B2 RuTi, point defect Zr_Ti, 1 in 16; PET-MAD-S 1.6 (machine-learned potential); substitution energy 0.5 eV
SnO (tin(II) oxide) (space group Pmn2₁); rev-vdW-DF2; volume 19 Å³/atom; vs expt.: SnO (P4/nmm): volume 17.46 Å³/atom (diffraction)